Calculated properties

HgTe (100) surface in No. 119, thickness t = 5.9 Å | PBE (remark: doubtful: it includes the strain energy of another functional's geometry) | surface energy 0.01 J/m²
KBiS2 in R-3m, (11-20) surface, 4.2 Å film | WC | calculated band gap 2.25 eV [experimental value: bulk KBiS2 (R-3m): band gap 1.55 eV (powder, diffuse reflectance)]
hexagonal K3Sb | PBEsol | energy of formation -0.41 eV per atom [experimental value: formation enthalpy -188 kJ/mol, or -0.487 eV/atom (hexagonal DO18, 298 K)]
HfSSe in No. 12 | r²SCAN+D3(BJ) | lattice constant a 13.61 Å | lattice constant b 3.682 Å | lattice constant c 6.370 Å | density 6.760 g/cm³ | mean distance to the nearest neighbour 2.572 Å | mean distance from Se to its 3 nearest neighbours 2.666 Å
In2GaSb3 in No. 156 | PET-OMat-S (machine-learned potential) | bulk modulus 38 GPa
ordered Ge0.5Si2.5N4 in No. 82, neutral nitrogen monovacancy (next to 3 Si), supercell size: 28 atoms | PBE | mean outward shift of the defect site's first shell of neighbours -0.047 Å | largest shift of a host atom 0.172 Å
ordered Mg0.5Hg0.5SiO3 in No. 146 | r²SCAN+D3(BJ) | calculated band gap 2.62 eV
ordered Hf0.5Ti0.5GeSi in No. 22 | PET-OMat-S (machine-learned potential) | volume 16.2 Å³ per atom
Ti2Nb2C3N in I4/mmm | MS2 | density of states within about 0.4 eV of the Fermi level 0.304 states/eV per atom
WVS4 in No. 12, nanosheet, 4-layer slab | r²SCAN+D3(BJ)-ATM | density of states within about 0.2 eV of the Fermi level 0.433 states/eV per atom
SnGe in P63mc, (10-10) surface, 3.7 Å film, hydrogen-capped | PBEsol | distance between the film's outermost nuclei other than H 1.196 Å | shortest distance between two atoms other than H 2.612 Å
PtAs2 in No. 164 | PBEsol | calculated band gap 0.00 eV [experimental value: PtAs2 (Pa-3): band gap 0.5 eV (ceramic, thermal gap, approximate, resistivity vs temperature)]
ordered Sn0.25Si0.75 in No. 11, bismuth-on-tin substitution, substituted fraction x = 1/8 | r2SCAN | substitution energy 0.94 eV
NbMoSe2Te2 in P-6m2, Sb substituting for Nb, 1 in 4 | PBE (remark: doubtful: it includes the strain energy of another functional's geometry) | substitution energy 3.19 eV
MgInAlO4 in No. 74, neutral indium monovacancy, supercell size: 28 atoms | r2SCAN | calculated widest gap near the Fermi level 3.004 eV | calculated gap between filled and empty levels 0.000 eV
ScCu2N2I (11-20) surface in No. 187, thickness t = 6.5 Å | r2SCAN | surface energy 0.47 J/m²
MgCdZnO3 in No. 156, nitrogen-on-oxygen substitution (site 5 of 6), substituted fraction x = 1/18 | r²SCAN+D3(BJ) | substitution energy 5.05 eV
Ge in No. 141, neutral fluorine interstitial, (001)-oriented, in-plane biaxial strain of +1%, supercell size 32 atoms | GFN1-xTB (tight binding) | density of states within about 0.4 eV of the Fermi level 0.122 states/eV per atom
PbCl2-type CaF2 (010) surface, thickness t = 7.1 Å | PBEsol | ionization potential 7.89 eV [experimental value: CaF2 (Fm-3m): ionisation energy 11.96 eV (printed as work function, Fermi energy plus half the gap)]
ScInN2 in P-6m2, neutral In interstitial, 32-atom cell | PBEsol | calculated gap between filled and empty levels 0.000 eV
WHfS4 in No. 74 | PBEsol | volume 19.2 Å³ per atom
AgCuNiSn (110) surface in No. 216, thickness t = 4.4 Å | LDA | work function 4.42 eV
Pt2Ni, film with its surfaces parallel to the (0001) planes, approximately 13 Å thick, {111} in cubic notation, with iridium replacing the outermost platinum | LDA | work function 5.80 eV
InGaAlAs3 (10-10) surface in No. 186, thickness t = 10.6 Å | PBEsol+D3(BJ) | electron affinity 4.05 eV
Pt2Ni2GeSi3 in Pm, Pd substituting for Pt (site 1 of 2), 12.5% Pd | PBEsol | density of states within about 0.4 eV of the Fermi level 0.261 states/eV per atom
BaSi in No. 63 | PBE | energy of formation -0.43 eV per atom [experimental value: formation enthalpy -100.2 kJ/mol, or -0.5193 eV/atom (powder, Knudsen effusion vapour pressures)]
FeSe, arsenic-on-selenium substitution in a sheet, dopant: As, 12.5% | PBE (remark: doubtful) | density of states within about 0.4 eV of the Fermi level 0.850 states/eV per atom
C40 TaSi2 (0001) surface in No. 180, thickness t = 4.4 Å | SevenNet-0 (machine-learned potential) | surface energy 1.71 J/m²
WTiO4 (001) surface in No. 14, thickness t = 5.0 Å | PBE | electron affinity 4.41 eV
ThPd2Si2 (100) surface in No. 139, thickness t = 6.3 Å | LDA | density of states within about 0.2 eV of the Fermi level 0.582 states/eV per atom
Mg5ZnO6, (100) film, about 13 Å thick, with Sn for the outermost Mg | LAK | ionization potential 5.14 eV
PbTiO3 in No. 35, nitrogen-on-oxygen substitution (2-fold site), doped at 1 in 24, biaxially strained by -2.4% in the (110) plane | HSE06 (remark: doubtful) | calculated widest gap near the Fermi level 1.349 eV